We ran optB88-vdW on ZrMoC$_{2}$ [R-3m] and found that its computed E$_{gap}$ is 0.00 eV. When an isolated sheet of PdTe$_{2}$ is calculated with HSE06@PBE, the computed E$_{gap}$ is 1.87 eV. When InScAlN$_{3}$ [P2$_{1}$] (on the lattice of InGaAlN3) is calculated with RPBE, the computed E$_{gap}$ is 2.90 eV. When BaSrTi2O6 [P4/mmm] (-1.2% biaxial strain in the (100) plane) is calculated with PBE, the computed E$_{gap}$ is 1.86 eV. In the lab, BaSrTi2O6 (alloy, Pm-3m) shows a band gap of 3.46 eV (film, optical absorption edge). When Ag3SI [R32] is calculated with vdW-DF2, the computed E$_{gap}$ is 0.29 eV. When Ag3SI (β, Pm-3m) is measured, the optical gap is 1.11 eV (298 K, annealed, photoacoustic spectroscopy). When HfSeTe [P-6m2] (on the lattice of MoSeTe) is calculated with PBE+D3(BJ), the computed E$_{gap}$ is 0.00 eV. When Mo2SeTe3 [P3m1] (+2.4% biaxial strain in the (0001) plane, other dimensions held) is calculated with rev-vdW-DF2, the computed E$_{gap}$ is 0.31 eV. We ran GW (G0W0@PBE) on TiSiO4 [F-43m] (at 6 GPa) and found that its computed E$_{gap}$ is 7.24 eV.